When AuCu (fcc, Fm-3m) is measured, the Young's modulus is 102.97 GPa (polycrystal). We ran PBEsol on AuCu in R-3m and found that its density of states within about 0.2 eV of the Fermi level is 0.309 states/eV per atom, its mean Fermi velocity is 10.99 10⁵ m/s, its shear modulus (Hill average) is 37.60 GPa, its Young's modulus (Hill average) is 105.1 GPa, its Poisson's ratio (Hill average) is 0.398 and its longitudinal speed of sound in a polycrystal is 3.845 km/s.
When Bi1 Ca2 Cd1 Sb1 in Cmc2<sub>1</sub>, No. 36 is calculated with WC, the formation energy is -0.8 eV/atom.
Experiment gives BaSi2 (Pnma) a bulk modulus of 27.94 GPa (powder, high-pressure X-ray diffraction). When trigonal BaSi<sub>2</sub> in P-3m1, No. 164 is calculated with PET-OMAD-S (machine-learned potential), the bulk modulus is 52 GPa.
We ran PBEsol on Mg1 S4 Se1 Zn4 in R3m, No. 160 (+3% equibiaxial strain in (0001), other strain components zero) (remark: without LO-TO splitting) and found that its highest zone-center phonon frequency is 361 cm-1.
When O8 Si2 Ti1 Zr1 in C222, No. 21 is calculated with HSE06, the calculated smallest direct gap is 3.904 eV.
When Ag2 Cl6 Ra1 in Immm, No. 71 is calculated with r2SCAN, the formation energy is -1.3 eV/atom.
We ran r²SCAN+D3(BJ) on 3R-MoSe<sub>2</sub> in R3m, No. 160 (+1% uniaxial deformation along [1-100]) and found that its lowest optical phonon at the zone centre (negative if imaginary) is 170.1 cm⁻¹.
We ran PBEsol on C3 Si2 Ti1 in P3m1, No. 156 (remark: doubtful) and found that its mean electron effective mass is 1.00 m_e.
We ran HSE06 on Bi2 Na3 Sb1 Te6 in C2/m, No. 12 (remark: doubtful: it includes the strain energy of another functional's geometry) and found that its energy of mixing from NaBiTe2 and NaSbTe2 in the R-3m structure is 0.399 meV/atom.
When Hf5Mo in Cmmm (on the lattice of Ta5Mo) is calculated with r2SCAN (remark: without LO-TO splitting), the highest zone-center phonon frequency is 216 cm-1.
When Pt2Ge in I4/mmm is calculated with LDA, the calculated band gap is 0.0 eV.
We ran r²SCAN+rVV10 on Mo2 Se5 Te3 Ti2 in P3m1, No. 156 (under biaxial strain of +3% in the (0001) plane) and found that its density of states within about 0.4 eV of the Fermi level is 0.333 states/eV per atom, its energy relative to the unstrained cell is 20.34 meV/atom and its mean in-plane stress, positive in tension is 4.542 GPa.
We ran HSE06 on PbCdSn2Te3Se in Pmmm and found that its calculated band gap is 0.0 eV.
We ran HSE06 on Mg1 Na2 Se4 Sn1 in I-4, No. 82 (under 1 GPa) and found that its calculated band gap is 2.6 eV.
When Ba3 O6 Tl2 in I4/mmm, No. 139 is calculated with LDA, the density of states within about 0.4 eV of the Fermi level is 0.084 states/eV per atom.
When Hg6 Mg1 Se6 Te1 in R3m, No. 160 is calculated with PET-OMat-S+D3(BJ) (machine-learned potential), the bulk modulus is 46 GPa.
We ran OFR2 on Al1 As3 Ga1 In2 Sb1 in Pmm2, No. 25 and found that its calculated smallest direct gap is 0.392 eV.
We ran SCAN+rVV10 on Al1 Cs2 F6 Rb1 in R-3, No. 148 (at the lattice parameters of Cs<sub>2</sub>RbRhF<sub>6</sub>) and found that its calculated band gap is 7.2 eV.
We ran PBEsol on As1 Hf1 Nb1 P1 in P6<sub>3</sub>mc, No. 186 and found that its density of states within about 0.2 eV of the Fermi level is 0.418 states/eV per atom, its shear modulus (Hill average) is 88.27 GPa, its Young's modulus (Hill average) is 223.4 GPa, its elastic constant C11 is 236.9 GPa, its elastic constant C12 is 106.0 GPa and its elastic constant C13 is 123.1 GPa.
When Ag1 Cu3 Ta6 in Amm2, No. 38 is calculated with HSEsol+SOC, the calculated band gap is 0.0 eV.
We ran LDA on Co1 Pd5 in Cmmm, No. 65 and found that its net magnetic moment is 0.6 μB/atom.
When Ti2SiC in P4/mmm (+0.5% uniaxial strain along [100]) is calculated with MS1, the density of states within about 0.2 eV of the Fermi level is 0.149 states/eV per atom, the energy relative to the unstrained cell is 0.236 meV/atom and the uniaxial stress, positive in tension is 1.229 GPa.
We ran DD-r²SCANH on Cl6 Li1 Rb1 Sn1 in P312, No. 149 (under biaxial strain of -0.8% in the (0001) plane) and found that its calculated smallest direct gap is 6.748 eV.
When Co3 Ta1 in Pmmn, No. 59 is calculated with PBEsol, the density of states within about 0.2 eV of the Fermi level is 1.251 states/eV per atom, the spin polarisation near the Fermi level is -21.23 % and the largest spin moment on one atom is 0.608 μB.